Simulation summary

Within PET-OMat-S+D3(BJ) (machine-learned potential), C5H8F4N2O in C2/c (at 2 GPa) is found to have a volume per atom of 8.1 Å³/atom. Measurements on C5H8F4N2O (C2/c) at ambient pressure find a volume of 9.04 Å³/atom (93 K, diffraction).

AgCa2GaTe4 in I-42m was studied in N12, where its formation energy equals -0.67 eV atom⁻¹.

Within r2SCAN meta-GGA, HgIn2PbI3Cl in P-1 (P1 order with 47% unlike pairs) is found to have a formation energy of -0.73 eV atom⁻¹.

ScHfCoZn in P4mm (spins alternating (001) planes) was studied in GGA-PBEsol (remark: doubtful), where its net spin moment equals 0.00 μB/atom.

Within optPBE-vdW, Al5PtPd2 in I4/mmm, no. 139 is found to have a bulk elastic modulus of 127 GPa.

Co8InSiAl6 in Fmmm, no. 69 was studied in MACE-MPA-0 (machine-learned potential), where its bulk elastic modulus equals 184 GPa.

Within r2SCAN meta-GGA, AlV4Mo5 in P4/mmm is found to have a volume per atom of 14.5 Å³/atom.

Within HSE06 hybrid DFT, Cu2HgSiSe2Te2 in C2 (remark: doubtful: it includes the strain energy of another functional's geometry) is found to have an energy relative to the ordered Fmm2 structure of 18.31 meV per atom.

NiAgRu6 in P2/m, no. 10 was studied in MACE-MPA-0 (machine-learned potential), where its bulk elastic modulus equals 240 GPa.

Within DFT-LDA, BrI in F-43m, no. 216 is found to have a density of states N(E) averaged over approximately EF ± 0.2 eV of 2.561 states/eV per atom and a mean carrier speed at the Fermi energy of 2.133 10⁵ m/s.

TaNb6 in I4/mmm, no. 139 was studied in SevenNet-l3i5 (machine-learned potential), where its lowest zone-center optical phonon frequency (negative if imaginary) equals 39.55 cm-1.

Within r2SCAN meta-GGA, VNbTaO6 in P4_2nm, no. 102 (remark: not the ground state) is found to have a volume per atom of 11.5 Å³/atom.